Task: estimate the r2SCAN result for IrRhAl₂ in #123 ((001) in-plane biaxial strain of +2%).
Answer: volume 14 Å³/atom

Q: What does r2SCAN give for BaCaHf₂O₆ in #123?
A: The volume is 14 Å³/atom.

Q: What does r2SCAN give for Na2TaNbO6 in P4/mmm?
A: The volume is 12 Å³/atom.

Task: estimate the vdW-DF-cx result for WMoP₂Br₂ in #187 (pressure: 2 GPa).
Answer: volume 18 Å³/atom

Task: estimate the PBE+U result for V₃CrO₆ in #5.
Answer: volume 11 Å³/atom

Task: estimate the MACE-MPA-0 (machine-learned potential) result for La3Ti2N3O4 in Immm.
Answer: volume 13 Å³/atom

Q: What does PBEsol give for spinel cadmium aluminum oxide in #227?
A: The volume is 11 Å³/atom.

Task: estimate the MACE-MPA-0 (machine-learned potential) result for Ti₆AlSiC₄ in #187 ((0001) in-plane biaxial strain of -2.25%).
Answer: volume 12 Å³/atom

Q: What does PET-OMat-S (machine-learned potential) give for La₂ScAlO₆ in #148 ((0001) in-plane biaxial strain of +2%)?
A: The volume is 13 Å³/atom.

Task: estimate the PBE result for moganite (silicon(IV) oxide).
Answer: volume 14 Å³/atom
Measurements on SiO2 (C2/c) find a volume of 12.67 Å³/atom (298 K, diffraction).

Q: What does GFN1-xTB (tight binding) give for SnSiGe₂ in #6?
A: The volume is 25 Å³/atom.

Task: estimate the PET-OMat-S (machine-learned potential) result for Cr3Si-type Nb₃Sb.
Answer: volume 19 Å³/atom
In the lab, it shows a volume of 18.24 Å³/atom (diffraction).